Calculated properties

compound, symmetry, case, observed, theory, remark, result
AlScP2, P3m1, -, -, "the study of doping limits (r²SCAN, against HSE06's band edges)", -, p-type pinning energy relative to the VBM 0.39 eV; E_C − E_F at the n-type doping limit -0.51 eV
Pd3Ta, Pmmn, -, Pd3Ta (I4/mmm): volume = 15.01 Å³/atom (diffraction), r²SCAN, -, average volume per atom 15.2 Å³/atom
Pd3LiH4, Pm-3m, -, -, r²SCAN, -, average volume per atom 8.2 Å³/atom
Bi8CuNi8Li7, Fm-3m, -, -, r²SCAN+rVV10, -, volumetric mass density 8.87 g/cm³; energy relative to competing phases 24 meV atom⁻¹; E_coh 3.36 eV/atom; DOS at the Fermi level 0.43 per eV per atom
Sm2KAsS2, P-3m1, -, -, r²SCAN+rVV10, -, ΔH_f -2.05 eV/atom
W3TeS5, C2/m, -, -, DD-RSH-CAM with spin-orbit coupling, -, calculated DD-RSH-CAM minimum direct gap minus fundamental gap 0.37 eV
Zr8N9, P-3m1, -, -, r²SCAN, -, average volume per atom 12.2 Å³/atom
Mg2BiSbAs2Br4, R3m, -, -, "the study of doping limits (r²SCAN+rVV10, against HSE06's band edges)", -, E_C − E_F at the n-type doping limit 0.79 eV
Al3Ni2Mn, P-3m1, (01-12) surface, -, r²SCAN, -, E_surf 1.59 J/m2
HfNbS4, P2/m, -, -, r²SCAN+rVV10, -, magnetic moment per atom 0.00 μB per atom
SbI3Br2Cl6, P-1, -, -, rev-vdW-DF2, -, magnetic moment per atom 0.00 μB per atom
Na13Nb4O17, P-1, -, -, r²SCAN, -, magnetic moment per atom 0.00 μB per atom
AgLi2SbS4, I-42m, (101) surface, -, r²SCAN, may be polar, E_surf 0.54 J/m2
Ga2HgO4, C2/m, (201) surface, -, r²SCAN, -, VBM depth below vacuum 7.13 eV
Al2Fe9Zr6Si, P6_3/mcm, -, -, r²SCAN, -, volumetric mass density 6.93 g/cm³; energy relative to competing phases 3 meV atom⁻¹; E_coh 5.24 eV/atom; DOS at the Fermi level 0.60 per eV per atom
Sc3AlO6, Ia-3, -, -, r²SCAN, -, ΔH_f -3.66 eV/atom
Ca10As6O26, P-3, -, -, HSE06, -, calculated lowest direct bandgap 4.50 eV; calculated band gap in the presence of spin-orbit coupling 4.48 eV; volumetric mass density 3.67 g/cm³; energy relative to competing phases -5 meV atom⁻¹
BaSrInTaO6, R3, -, -, r²SCAN, -, ΔH_f -2.96 eV/atom
GaBe2PN4, I-4, (101) surface, -, r²SCAN, may be polar, E_surf 2.73 J/m2
BeLi2O2, Pna2_1, -, -, HSE06, -, calculated lowest direct bandgap 7.84 eV
AlGa2InHg2S8, P2, -, -, HSE06+D3, -, calculated bandgap 2.80 eV
Al2Ga2BeO7, P2_1, -, -, r²SCAN, -, modulus of rigidity (G) 128 GPa; E 323 GPa
KY(C2O4)2·4H2O, I4_1/a, -, -, r²SCAN+rVV10, -, volumetric mass density 2.20 g/cm³; energy relative to competing phases 35 meV atom⁻¹; E_coh 4.95 eV/atom
Th3La3Cs2Ge5Se7, P1, -, -, PBEsol, -, average volume per atom 30.9 Å³/atom
Tc2P, Pnma, (203) surface, -, r²SCAN, -, E_surf 2.24 J/m2
Heusler GaHfNi2, -, -, -, r²SCAN, -, magnetic moment per atom 0.00 μB per atom
GdCsI4, Pbcm, -, -, r²SCAN, the magnetic order is undecided, largest local moment 7.00 μ_B; magnetization 0.00 T; energy change from FM to the most stable non-FM ordering 0.0 meV per magnetic atom
ScMnAl, Imma, -, -, r²SCAN, -, largest local moment 3.51 μ_B; magnetization 0.00 T; magnitude of the spin polarization at the Fermi level 0.00 %; energy change from FM to the most stable non-FM ordering -41 meV per magnetic atom
Ba7BiCu4Ir4O24, P-4, -, -, r²SCAN+U, -, volumetric mass density 8.00 g/cm³; energy relative to competing phases 25 meV atom⁻¹
WAuSbO6, C222_1, -, -, r²SCAN+U, -, magnetic moment per atom 0.00 μB per atom
Re2NbTa, Fm-3m, (111) surface, -, PBEsol, -, E_surf 3.65 J/m2
CoFeSi2, P2_1, (10-2) surface, -, r²SCAN, -, E_surf 2.19 J/m2